formula & space group & method & V/N [Å³/atom] & measured \\
\hline
LiSr2Ge3 & Fmmm & r2SCAN+rVV10 & 24.6 & - \\
monoclinic ZnWO4 & - & r2SCAN+rVV10 & 10.9 & volume = 11.03 Å³/atom (diffraction) \\